DFT results

MnZnTe₂ (Cm, monoclinic)
functional: WC
largest spin moment on one atom: 3.955 μB

ZnO (F4̄3m, cubic)
functional: PBE
remark: without LO-TO splitting
top optical phonon: 362 cm-1
expt.: ZnO (P63mc): highest zone-centre phonon 552 cm⁻¹ (the silent B1 mode, at 10 K, by inelastic neutron scattering, on a single crystal)

MgFe3C2 (P6/mmm)
functional: PBE
largest spin moment on one atom: 0.500 μB

VMoW₂S₈ (Pmm2, orthorhombic), (010) biaxial strain, ε = -3%
functional: PBE+D3(BJ)
calculated band gap: 0.0 eV

Sn₂S₃Se (Pmc2₁, orthorhombic)
functional: PBEsol
calculated smallest direct gap: 0.762 eV

ZnCuCl₄ (P4̄m2, tetragonal), (001) biaxial strain, ε = -0.75%
functional: PBE+D3(BJ)
density of states within about 0.2 eV of the Fermi level: 0.600 states/eV per atom
spin polarisation near the Fermi level: -48.86 %
largest spin moment on one atom: 0.456 μB
energy relative to the unstrained cell: 0.327 meV/atom
mean in-plane stress, positive in tension: -0.231 GPa

BaHF (F4̄3m, cubic)
functional: SevenNet-l3i5 (machine-learned potential)
energy of formation: -2.2 eV/atom

GdAuSb2 (P4/nmm)
functional: PBEsol
volume: 24 Å³/atom

SnIn₂ZnO₆ (P6̄m2, hexagonal)
functional: r2SCAN
energy of formation: -1.6 eV/atom

Ir₅La (P6/mmm, hexagonal)
functional: PBEsol
energy of formation: -0.2 eV/atom

Ba₂CsPI₂ (P6̄m2, hexagonal), shear strain of +2.25% between the [0001] and [112̄0] directions
functional: PBE+D3
remark: doubtful
hole mass (harmonic mean over directions): 5.550 m_e

Nb₂PbSrO₆ (P4/mmm, tetragonal)
functional: PBE
density of states within about 0.2 eV of the Fermi level: 0.324 states/eV per atom

Bi₄Pb₇Se₁₃ (C2/m, monoclinic), uniaxially strained by +1% along [100]
functional: GFN1-xTB (tight binding)
energy relative to the unstrained cell: 0.378 meV/atom
uniaxial stress, positive in tension: 0.476 GPa

GeSi₂O₆ (C2, monoclinic), in the SnSi₂O₆ lattice
functional: PBE
remark: without LO-TO splitting
top optical phonon: 1114 cm-1

Ba₂CsPCl₂ (P6̄m2, hexagonal)
functional: PET-OMat-S (machine-learned potential)
lowest optical phonon at the zone centre (negative if imaginary): 28.26 cm⁻¹

Sc3Tl (Pm-3m)
functional: r2SCAN
energy of formation: -0.2 eV/atom

Pb3SnO (Pm-3m)
functional: PBEsol
remark: without LO-TO splitting
top optical phonon: 101 cm-1

NbHf₅N₆ (C2/m, monoclinic), (001) biaxial strain, ε = -1.5%
functional: PBE
longest distance from Nb to its first shell of neighbours: 2.287 Å
strain normal to the (001) plane: 1.224 %

B2 CdCa
functional: r2SCAN
energy of formation: -0.4 eV/atom

AlScCu₂O₄ (C2/m, monoclinic)
functional: PBE
lowest optical phonon at the zone centre (negative if imaginary): 92.71 cm⁻¹
mean electronic relative permittivity: 5.794

NaNiO2 (Cmcm), spins alternating (001) planes
functional: LDA
net moment: 0.0 μB/atom

Al₄C₂Ge (R3m, rhombohedral), at 3 gigapascals
functional: PBE
volume: 14 Å³/atom

Ga2Al2GeO8 (Cm), +2% uniaxial strain along [001]
functional: PBEsol
volume: 11 Å³/atom

Ti₂ZrHfO₈ (Amm2, orthorhombic)
functional: r2SCAN
remark: doubtful
mean electron mass: 1.18 m_e